{"compound": "SZr3", "space_group": "P6_322, No. 182", "method": "SevenNet-0 (machine-learned potential)", "remark": "doubtful: it relaxed to a cell whose proportions differ from the given one's by over 8%", "atomic volume [Å³/atom]": 22}
{"compound": "rhombohedral BaO3Ti", "system": "at 10 GPa", "method": "GW (G0W0 from LDA)", "theoretical E_gap [eV]": 3.6, "lab value": "BaO3Ti (perovskite) at ambient pressure: band gap 3.4 eV (thermal gap (electron-hole ionisation enthalpy), extrapolated to 0 K)"}
{"compound": "CrVO4-type O4PV", "space_group": "Cmcm, No. 63", "system": "spins alternating (001) planes", "method": "DFT-PBEsol", "highest spin moment of any atom [μ_B]": 1.755, "ΔE with respect to the FM-initialized state [meV per V atom]": -36.45, "lab value": "O4PV (Cmcm): ordered moment 0.8 μB (for V, 2 K, neutron powder diffraction)"}
{"compound": "rhombohedral perovskite GaLaO3", "system": "+2.4% biaxial strain in the (0001) plane", "method": "PET-OMAD-S+D3(BJ) (machine-learned potential)", "atomic volume [Å³/atom]": 12, "lab value": "unstrained GaLaO3 (R-3c): volume 11.91 Å³/atom (diffraction)"}
{"compound": "alpha-AlF4Rb", "space_group": "P4/mbm, No. 127", "method": "DFT-PBE", "theoretical E_gap [eV]": 6.9}
{"compound": "HfO6Pb2Ti", "space_group": "Pmm2, No. 25", "system": "+0.8% biaxial strain in the (001) plane", "method": "DFT-PBE", "atomic volume [Å³/atom]": 14}
{"compound": "Ag3Au3Pb2", "space_group": "R3m, No. 160", "method": "PET-OMat-S (machine-learned potential)", "remark": "without LO-TO splitting", "top zone-centre optical mode [cm⁻¹]": 106}
{"compound": "Nb2O6Pb", "space_group": "R3, No. 146", "method": "DFT-PBEsol", "theoretical E_gap [eV]": 2.7}
{"compound": "F6NiO3V2", "space_group": "Cc, No. 9", "method": "DFT-r2SCAN", "theoretical Eg sampled on the k-grid (possibly larger than the full-zone gap, set to 0 when less than 0.1 eV) [eV]": 1.49}
{"compound": "N6Nb4VZr", "space_group": "P3m1, No. 156", "system": "on the lattice of RuNb4VN6", "method": "DFT (LDA)", "theoretical E_gap [eV]": 0.0}
{"compound": "ordered Ge0.25Si0.75O2", "space_group": "P2/m, No. 10", "system": "-1.2% uniaxial strain along [100]", "method": "DFT-PBE", "lattice parameter a [Å]": 4.250, "b-axis lattice constant [Å]": 2.762, "cell length c [Å]": 8.673, "density [g/cm3]": 4.646, "average distance from each atom to its closest neighbor [Å]": 1.809, "shortest Ge nearest-neighbour distance [Å]": 1.861}
{"compound": "ordered CoGa0.5Al0.5", "space_group": "P4/mmm, No. 123", "system": "+2% biaxial strain in the (110) plane", "method": "AM05", "average DOS within approximately ±0.2 eV of the Fermi level [states/eV per atom]": 0.540, "⟨vF⟩ [10⁵ m/s]": 2.603, "energy relative to the unstrained structure [meV/atom]": 10.94, "mean in-plane stress σ∥ (positive = tensile) [GPa]": 7.240}